Calculated properties

rigid-ion Morse (force field) gives Mg7 Ni1 O8 [P4/mmm] an arithmetic mean of the Voigt and Reuss shear moduli of 103.2 GPa, a Hill-averaged Young's modulus of 258.1 GPa, a second-order elastic constant C11 of 303.4 GPa, a second-order elastic constant C12 of 106.8 GPa, a second-order elastic constant C13 of 106.7 GPa and a second-order elastic constant C33 of 303.6 GPa. HSE06 predicts that NdS2 [P21/c] has a calculated energy band gap of 0.7 eV. r2SCAN gives ordered CdAl₀.₅In₁.₅S₄ [R-3m] a calculated energy band gap of 2.0 eV. PET-MAD-S 1.6 (machine-learned potential) predicts that CsCl-type InLa [Pm-3m] (using the MgLa cell parameters) has a second-order elastic constant C11 of 31.38 GPa, a second-order elastic constant C12 of 37.33 GPa and a second-order elastic constant C44 of 24.79 GPa. r2SCAN predicts that ordered Mg₀.₂₅Hg₀.₅Zn₀.₂₅Te [P-4m2] (+0.5% [001] uniaxial strain) has a harmonic mean of the directional hole effective masses of 0.161 m0, an E(ε) − E(0) of 0.069 meV atom⁻¹ and a uniaxial stress (tension positive) of 0.134 GPa. PBEsol+D3(BJ) predicts that Ba1 Cd1 O2 [P4/nmm] has an E_f of -1.9 eV atom⁻¹. HSE06 predicts that Cs3 I2 O1 Rb1 [Immm] (under biaxial strain of -1% in the (001) plane) has a calculated energy band gap of 1.9 eV. WC gives Fe1 Pt1 Se4 [P2₁/c] (remark: doubtful: it includes the strain energy of another functional's geometry) an E_f of -0.3 eV atom⁻¹. rev-vdW-DF2 gives bismuth diselenide [C2/m] (-1.2% [010] uniaxial strain) a volume of 28 Å3/atom. r2SCAN predicts that CdPb3S3Se [R3m] (on the lattice of MgPb3S3Se) has a harmonic mean of the directional hole effective masses of 0.321 m0. HSE06+D3(BJ) gives C5H5Cl3Ti [P21/m] (at 0.5 GPa) a volume of 13 Å3/atom. In the lab, C5H5Cl3Ti (P21/m) at ambient pressure shows a volume of 14.71 Å³/atom (296 K, diffraction). HSE06 predicts that Ca3 O1 Si1 [Pnma] (ε_biax = +1% in the (010) plane, all other strains zero) has a calculated minimum direct band gap of 0.637 eV, an E(ε) − E(0) of 1.865 meV atom⁻¹ and an average in-plane normal stress (+ tensile, − compressive) of 1.540 GPa. As measured, unstrained Ca3 O1 Si1 (Pnma) has a band gap of 0.87 eV (powder, diffuse reflectance). LDA gives Ta3As2 [P4/m] (on the lattice of V3As2) a DOS near E_F (about ±0.4 eV) of 0.439 states/eV per atom. r2SCAN gives ordered Mg₀.₅Hg₀.₅MnTe₂ [R3m] (remark: not the ground state) a harmonic mean of the directional hole effective masses of 0.254 m0 and a largest on-site spin moment of 4.617 Bohr magnetons. PBEsol predicts that C2 Pb1 Sn1 Ti4 [P2/m] has a volume of 15 Å3/atom. TPSSh predicts that ordered CuIn₀.₅Al₀.₅STe₀.₅Se₀.₅ [P1] has a calculated energy band gap of 1.3 eV. PET-OMat-S (machine-learned potential) gives Cs2Pt4SeS5 [Cm] a volume of 27 Å3/atom. PBEsol gives Cl6 Cs1 Na1 Rb1 Y1 [F-43m] (under biaxial strain of -2.4% in the (001) plane) a volume of 29 Å3/atom. PBEsol predicts that Li7Ga [P-1] has a volume of 17 Å3/atom. LDA gives ordered Cd₀.₂Hg₀.₈Te [I-4] a volume of 33 Å3/atom. BEEF-vdW predicts that Be1 Cu1 Hg1 Se3 [Imm2] (remark: doubtful: it includes the strain energy of another functional's geometry) has an E_f of -0.2 eV atom⁻¹. MACE-MPA-0 (machine-learned potential) predicts that Ag1 O8 S2 Y1 [C2/m] (remark: doubtful: it relaxed to a cell whose proportions differ from the given one's by over 8%) has an arithmetic mean of the Voigt and Reuss shear moduli of 13.21 GPa, a Hill-averaged Young's modulus of 33.51 GPa, a polycrystalline Poisson's ratio ν (Hill average) of 0.268, an aggregate compressional wave velocity V_P of 3.635 km/s, a S-wave velocity of the polycrystalline material of 2.046 km/s and a Debye temperature Θ_D from the average sound velocity of 263.3 K. WC predicts that Ag2 Co1 La4 [C2/m] has a DOS near E_F (about ±0.2 eV) of 0.906 states/eV per atom. r²SCAN+rVV10 gives V2SSe3 [Pmn21] a maximum distance from Se to its first-shell neighbors of 2.580 angstrom.